Calculated properties

Task: estimate the r²SCAN result for ZnPbZr2S6 [Pmm2, No. 25].
Answer: calculated direct gap Eg,dir 2.092 eV

Task: estimate the r²SCAN result for open-framework Si (Si24) (-3.6% uniaxial strain along [010]).
Answer: calculated direct gap Eg,dir 0.559 eV
As measured, unstrained Si (Cmcm) has a smallest direct gap of 1.51 eV (single crystal, optical absorption).

Task: estimate the r²SCAN result for K2Au3 [Immm, No. 71] (+1.2% biaxial strain in the (001) plane).
Answer: volume per atom 27 Å³ per atom
In experiments on unstrained K2Au3 (Immm), the volume is 27.04 Å³/atom (diffraction).

Q: What does rVV10 give for Pb2Ga2Te5 [P-3m1, No. 164]?
A: The ΔHf is -0.2 eV per atom.

Task: estimate the HSE06@PBE result for In3GaP4 [P-43m, No. 215] (-2% biaxial strain in the (001) plane).
Answer: calculated E_gap 1.6 eV
As measured, In0.75Ga0.25P (P63mc) has a band gap of 1.6 eV (nanostructure, 10 K, photoluminescence assigned to band-to-band emission).

Q: What does DFT-LDA give for Sc2Sb2Se3Te3 [Cm, No. 8]?
A: The ΔHf is -0.7 eV per atom.

Q: What does GGA-PBE give for InGa4P5 [R3m, No. 160]?
A: The CBM effective mass is 0.08 mₑ.

Task: estimate the PET-OMat-S (machine-learned potential) result for a 2D sheet of TaWS2Se2 (+1.6% uniaxial strain in its plane, at right angles to a shortest lattice vector, other dimensions held).
Answer: strain energy 2.422 meV/atom and uniaxial stress (tension positive) 1.511 N/m